Computed values

When PtAsBr in P3m1 is calculated with DFT (PBEsol) (remark: doubtful), the density of states within about 0.2 eV of the Fermi energy is 0.114 states/eV per atom. When the (0001) face of Zr3N2 in R-3c (5.2 Å film) is calculated with DFT-LDA, the density of states within about 0.2 eV of the Fermi energy is 1.081 states/eV per atom. When the (101) face of BaIr2P2 in I4/mmm (11.3 Å film) is calculated with rSCAN, the density of states within about 0.2 eV of the Fermi energy is 0.338 states/eV per atom. We ran DFT (PBEsol) on CoCuAl in F-43m and found that its density of states within about 0.2 eV of the Fermi energy is 0.870 states/eV per atom, its average v_F is 2.897 10⁵ m/s, its highest spin magnetic moment among all atomic sites is 0.000 μB and its spin polarization around the Fermi energy is -21.69 %. When Ni2Cu in P-3m1 is calculated with DFT-LDA, the density of states within about 0.2 eV of the Fermi energy is 1.429 states/eV per atom, the average v_F is 2.344 10⁵ m/s, the spin polarization around the Fermi energy is -68.49 % and the highest spin magnetic moment among all atomic sites is 0.441 μB. We ran RPBE on a (010) slab of CoB (about 11 Å thick, with P for the outermost B) and found that its density of states within about 0.2 eV of the Fermi energy is 0.748 states/eV per atom. We ran DFT-LDA on Ni2B in I4/mcm and found that its density of states within about 0.2 eV of the Fermi energy is 0.602 states/eV per atom. When the (10-10) face of Ba2SrPt3Sb3 in R32 (6.8 Å film) is calculated with optB88-vdW, the density of states within about 0.2 eV of the Fermi energy is 0.411 states/eV per atom. We ran DFT (PBE) on the (101) face of C11b MoGe2 (9.3 Å film) and found that its density of states within about 0.2 eV of the Fermi energy is 0.571 states/eV per atom. We ran DFT-LDA on FeAl in Pm-3m and found that its density of states within about 0.2 eV of the Fermi energy is 1.122 states/eV per atom, its average v_F is 2.980 10⁵ m/s, its spin polarization around the Fermi energy is -77.38 % and its highest spin magnetic moment among all atomic sites is 0.809 μB. Experimentally, FeAl (Pm-3m) has an ordered moment of 0 μB (for Fe). We ran DFT-LDA on Sc4COCl4 in P2/m and found that its density of states within about 0.2 eV of the Fermi energy is 0.278 states/eV per atom. We ran DFT (PBE) on a (001) slab of ScSb (about 12 Å thick, with Y for the outermost Sc) and found that its density of states within about 0.2 eV of the Fermi energy is 0.195 states/eV per atom. We ran DFT (PBEsol) on the (100) face of Hf2CSi in Pmn21 (9.6 Å film) and found that its density of states within about 0.2 eV of the Fermi energy is 0.392 states/eV per atom. When the (100) surface of C54 TiSi2 in Fddd (3.6 Å film) is calculated with PW91, the density of states within about 0.2 eV of the Fermi energy is 0.637 states/eV per atom. When the (11-20) face of S in Pm-3m (16.0 Å film) is calculated with DFT (PBEsol), the density of states within about 0.2 eV of the Fermi energy is 0.473 states/eV per atom. We ran optB88-vdW on η-AuSn4 in Ccce and found that its density of states within about 0.2 eV of the Fermi energy is 0.444 states/eV per atom.